Computed values

Pt2Y2SiTe (R3m) / LAK (remark: doubtful: it includes the strain energy of another functional's geometry) / formation energy from the elements -1.1 eV per atom
breithauptite (nickel antimonide) (P63/mmc) / PBEsol / formation energy from the elements -0.3 eV per atom; vs lab value: formation enthalpy = -66.2 kJ/mol (NiAs type, 298 K)
ZnCd2MgO4 (P3m1) / PBE+D3(BJ) (remark: doubtful: it includes the strain energy of another functional's geometry) / formation energy from the elements -1.5 eV per atom
RuBiO3 (R3m) / PBE / formation energy from the elements -0.8 eV per atom
InMnO3 (P63/mmc), spins ferromagnetic / PBEsol / formation energy from the elements -1.7 eV per atom
CuAu7 (C2/m) / PBE+D3 (remark: doubtful: it includes the strain energy of another functional's geometry) / formation energy from the elements -0.1 eV per atom
NaAsSeTe (R3m) / PET-MAD-S 1.6 (machine-learned potential) / formation energy from the elements -0.5 eV per atom
TaNbO5 (P1) / MACE-MPA-0+D3(BJ) (machine-learned potential) / formation energy from the elements -2.8 eV per atom
cadmium metastannate (R32) / SevenNet-l3i5 (machine-learned potential) / formation energy from the elements -1.4 eV per atom
PtFe4 (R-3m) / r2SCAN (remark: doubtful: it includes the strain energy of another functional's geometry) / formation energy from the elements -0.2 eV per atom
Ni6V6C (Fd-3m) / PBE / formation energy from the elements -0.2 eV per atom
Bi2Fe6Ca (P3m1) / PBE / formation energy from the elements 0.3 eV per atom
Hf2TaS4Se2 (P-3m1) / optB88-vdW (remark: doubtful: it includes the strain energy of another functional's geometry) / formation energy from the elements -1.5 eV per atom
AgTaO3 (R-3c) / r2SCAN / formation energy from the elements -2.2 eV per atom
NbTaC2 (R-3m) / SCAN (remark: doubtful: it includes the strain energy of another functional's geometry) / formation energy from the elements -0.6 eV per atom
Ga5In3Se6S2 (P3m1) / LDA (remark: doubtful: it includes the strain energy of another functional's geometry) / formation energy from the elements -0.5 eV per atom
CrV2Zn2O8 (Cmce) / PBE+U / formation energy from the elements -2.1 eV per atom
Ga2AsSb (R3m) / TPSS (remark: doubtful: it includes the strain energy of another functional's geometry) / formation energy from the elements -0.2 eV per atom
WTaZrSi6 (P2) / r2SCAN+rVV10 (remark: doubtful: it includes the strain energy of another functional's geometry) / formation energy from the elements -0.4 eV per atom
bismuth sulfide (R-3m) / PET-OMat-S+D3(BJ) (machine-learned potential) / formation energy from the elements -0.5 eV per atom; vs lab value: Bi2S3 (Pnma): formation enthalpy = -34.2 kcal/mol (298 K)
AlGaO3 (R-3c) / PBE+D3(BJ) / formation energy from the elements -2.4 eV per atom
B2 ZnLa / AM05 / formation energy from the elements -0.2 eV per atom; vs lab value: formation enthalpy = -59.99 kJ/mol, or -0.3109 eV/atom (powder, 298 K, solution calorimetry in liquid tin)
Ge5Si7 (Cm) / PET-OMat-S (machine-learned potential) / formation energy from the elements 0.0 eV per atom
InYN2 (R-3m) / rev-vdW-DF2 / formation energy from the elements -0.9 eV per atom